How well do first-principles methods describe YRu3B2 (P6/mmm)?

Volume. Measurements give 13.13 Å³/atom (diffraction). Calculations give 12.85 Å³/atom with DFT-PBEsol, 12.55 Å³/atom with DFT (LDA), 13.35 Å³/atom with MACE-MPA-0 (machine-learned potential), 12.98 Å³/atom with r2SCAN+rVV10, 13.23 Å³/atom with PET-OMat-S (machine-learned potential), 13.32 Å³/atom with BEEF-vdW, 12.81 Å³/atom with HSE12s, 12.89 Å³/atom with hybrid DFT (HSE06), 13.07 Å³/atom with r2SCAN+SOC, 13.07 Å³/atom with DFT (r2SCAN), 13.23 Å³/atom with DFT-PBE, 13.07 Å³/atom with the RPA on the volume (on r2SCAN's orbitals), 13.08 Å³/atom with MS-B86bl and 12.84 Å³/atom with PET-OMAD-S (machine-learned potential).

Debye temperature. Measurements give 420 K (polycrystal, calorimetric, low-temperature heat capacity). Calculations give 503 K with DFT (r2SCAN), 509.6 K with DFT-PBEsol and 469.9 K with PET-OMAD-S (machine-learned potential).

Lattice constant c. Measurements give 3.028 Å (diffraction), 3.027 Å (295 K, powder X-ray diffraction), 3.022 Å (295 K, powder X-ray diffraction) and 3.027 Å (hexagonal CeCo3B2 type). Calculations give 2.996 Å with DFT-PBEsol and 3.022 Å with DFT (r2SCAN).